SnHfO3 [R-3, rhombohedral], isolated sheet, 2-layer by r²SCAN+rVV10 => electron affinity 2.5 eV
NbWO4 [P-421m, tetragonal], (100) surface, 4.9 Å thick by PBE => theoretical band gap 0.0 eV
Cu2S, (001) film, about 8 Å thick by PBEsol => electron affinity 3.7 eV
TiVCo2Si2 [P21/m], (010) surface, 7.2 Å film by PBE (remark: doubtful: it includes the strain energy of another functional's geometry) => surface energy 2.7 J/m²
VTiTaC3 [I4mm, tetragonal], (110) surface, 6.5 Å thick by PBEsol => density of states within about 0.2 eV of the Fermi level 0.333 states/eV per atom
Ga2GeSiO7 [Cm, monoclinic] by HSE06@PBE => theoretical smallest direct gap 4.924 eV
Ti3C2Ge [P63/mmc], B substituting for C, 8.33% B by r²SCAN => lattice constant a 3.103 Å, lattice constant c 17.83 Å, mean distance from the doped site to its 6 nearest neighbours 2.189 Å, change in volume per atom 0.729 %
CoNiF4 [Cmmm] by PBE => lattice constant a 6.676 Å, lattice constant b 6.692 Å, lattice constant c 3.147 Å
HfTe2 [P-3m1] by PBE+D3(BJ) => lattice constant a 3.883 Å, lattice constant c 6.559 Å, density 8.408 g/cm³, mean distance to the nearest neighbour 2.870 Å, mean spacing of the layers 6.559 Å [measured: a = 3.949, c = 6.651 Å (octahedral, metal-rich sample)]
niobium disulphide (NbS2), neutral S monovacancy (VS) in a sheet, 36 atoms per supercell by PBEsol => work function 5.9 eV
InGaSe2 [R3m, rhombohedral], isolated sheet, 2-layer by PBEsol (remark: doubtful) => electron affinity 4.8 eV
NbCrN [P4/nmm] by PBE => lattice constant a 3.022 Å, lattice constant c 7.366 Å [measured: a = 3.037, c = 7.391 Å (diffraction)]
ZrSeTe, Y substitutional on Zr (YZr) in a sheet, doped with 25% yttrium by PBE+SOC => work function 5.4 eV
Sr2HfSnO6 [C2/m], neutral Sr vacancy, 30-atom cell by r²SCAN => theoretical widest gap near the Fermi level 4.846 eV, theoretical gap between filled and empty levels 0.000 eV
β-tin silicon, (110) surface, 6.7 Å thick by SCC-DFTB (tight binding) => density of states within about 0.2 eV of the Fermi level 0.547 states/eV per atom
AlBNSb [R3m, rhombohedral], neutral B monovacancy (VB), vs. pure elements, 28 atoms/cell by PBE (remark: doubtful: it includes the strain energy of another functional's geometry) => defect formation energy -1.4 eV
Sc3InN4 [Pmmm, orthorhombic], neutral Sc monovacancy (VSc) (site 2 of 2), 32 atoms per supercell by LDA (remark: doubtful: the moment doesn't fit the electron count, so bands are partly filled on this k-mesh) => net spin moment of the cell 0.515 μB, largest spin moment on one atom 0.048 μB
Ge2SSe [P21/m, monoclinic], isolated sheet, 2-layer by PBE0@PBE => ionization potential 5.3 eV [measured: Ge2SSe (alloy, Pnma): ionisation energy = 5.6 eV (XPS)]
Ga2SeS [P63mc], sheet, 3 layers by r²SCAN+D3(BJ) (remark: doubtful) => electron affinity 4.4 eV
Ga6PSb5 [P1, triclinic], neutral Ga-on-Sb antisite defect (GaSb) (site 5 of 5), vs. pure elements, 24 atoms/cell by r²SCAN (remark: doubtful: it includes the strain energy of another functional's geometry) => defect formation energy 1.1 eV
Sr2SbVO6 [Amm2, orthorhombic] by PET-OMat-S (machine-learned potential) => bulk modulus 70 GPa
C3Si3N8 [Pm, monoclinic], neutral N monovacancy (VN) (site 4 of 8), vs. pure elements, 42 atoms/cell by PBEsol => defect formation energy 2.1 eV
quartz-type germania, (0001) surface, 7.7 Å thick by PBE => surface energy 0.8 J/m²
Bi4SeTe5, neutral Te monovacancy (VTe) (site 2 of 3) in a sheet, 20 atoms per supercell by PBEsol (remark: doubtful) => ionization potential 4.9 eV